When FeCoPt(11-20) [#187] (10.2 Å film) is calculated with SCAN+rVV10, the theoretical bandgap is 0.0 eV. We ran r2SCAN on SnGe2(110) [#74] (11.9 Å film, hydrogen-capped) and found that its E_vac − E_CBM is 3.7 eV. When Co5Ge3 [#193] is calculated with PBEsol, the density of states within about 0.4 eV of the Fermi energy is 0.980 states/eV per atom, the spin polarization ratio near the Fermi energy is -33.23 %, the polycrystalline shear modulus in the Voigt-Reuss-Hill approximation is 49.82 GPa, the polycrystalline Young's modulus (Hill) is 135.2 GPa, the c11 is 254.1 GPa and the c12 is 147.9 GPa. We ran vdW-DF on LuAg4(100) [#87] (9.9 Å film) and found that its electron work function is 3.8 eV. We ran PBEsol on MnP-type nickel monosilicide and found that its density of states within about 0.4 eV of the Fermi energy is 0.268 states/eV per atom. When the neutral K vacancy (11-fold site) in K7NbAs4 [#31] (24-atom cell) is calculated with LDA, the theoretical largest gap near EF is 1.042 eV and the theoretical electronic gap between occupied and empty levels is 0.000 eV. Experimentally, undoped K7NbAs4 (Pmn21) has a band gap of 1.8 eV. When Hf3Te [I-4] is calculated with r2SCAN+SOC, the theoretical bandgap is 0.0 eV. When La2GaAl5(010) [#38] (9.9 Å film) is calculated with r2SCAN+SOC (remark: doubtful), the density of states within about 0.2 eV of the Fermi energy is 0.560 states/eV per atom. We ran SevenNet-0 (machine-learned potential) on LuMoN3 [R3c] and found that its average volume per atom is 13 A^3/atom. When MgZn2N2 [#164] is calculated with PBEsol, the average volume per atom is 11 A^3/atom. When Mg2Cr2O7 [#12] is calculated with LDA, the maximum local spin moment is 1.016 μ_B. We ran r2SCAN+SOC on the neutral Pt vacancy in RhPt2B [#59] (32-atom cell) and found that its density of states within about 0.4 eV of the Fermi energy is 0.643 states/eV per atom.